Calculated properties

Task: estimate the DFT-LDA result for fcc Ca (Fm-3m).
Answer: atomic volume 37.9 Å³ per atom
Experiment gives it a volume of 43.34 Å³/atom (diffraction).

Task: estimate the PET-OMAD-S (machine-learned potential) result for Cd₂SeTe (P-4m2).
Answer: atomic volume 31.1 Å³ per atom

Task: estimate the revTPSS result for TiNbWAl5 (P4/mmm).
Answer: atomic volume 15.7 Å³ per atom

Task: estimate the PET-MAD-S 1.6 (machine-learned potential) result for L12 Zr₃Al (at 4 GPa).
Answer: atomic volume 20.3 Å³ per atom
In experiments on Zr3Al (Pm-3m) at ambient pressure, the volume is 21.18 Å³/atom (diffraction).